DFT results

Crystal & Symmetry & Functional & Atomic volume [Å³/atom] & lab value \\
\hline
Y₃Sc₄Rh₄ & Immm, No. 71 & r2SCAN & 21.4 & - \\
La₅Ni₄ & C2/m, No. 12 & r2SCAN & 24.7 & - \\
ordered AgGa₁.₅Al₁.₅ & C2/m, No. 12 & r2SCAN & 17.4 & - \\
K4Tl3Cl8 & C2/m & r²SCAN+rVV10 & 31.0 & - \\
Na₆CrP₄ & P6₃mc, No. 186 & r2SCAN & 22.3 & - \\
Ce₃Al & P2₁/m, No. 11 & r2SCAN & 26.4 & volume = 28.43 Å³/atom (diffraction) \\
SrRhPtGa2 & P4/nmm & r2SCAN & 19.4 & - \\
Ba6PtAg2 & P21/c & r2SCAN & 45.9 & - \\
TiPd₅P & P4/mmm, No. 123 & r2SCAN & 14.9 & - \\
Rb2SnH4 & P21/m & r2SCAN & 22.7 & - \\
Ca₂MgPt₄Ga₃ & P4̄m2, No. 115 & r2SCAN & 18.8 & - \\
Y₄Ru₂Pd & R3̄m, No. 166 & r2SCAN & 22.5 & - \\